Simulation summary

When C12H32N2S9 (C2) is calculated with r²SCAN+D3(BJ), the calculated band gap is 2.33 eV.
We ran HSE06 hybrid DFT on orthorhombic BaSi2 (under biaxial strain of +1.5% in the (010) plane) and found that its calculated lowest direct band-gap energy E_dir is 1.549 eV. Experimentally, BaSi2 (Pnma) has a smallest direct gap of 1.39 eV (film, 500 nm, 295 K, direct absorption edge from photocurrent spectrum).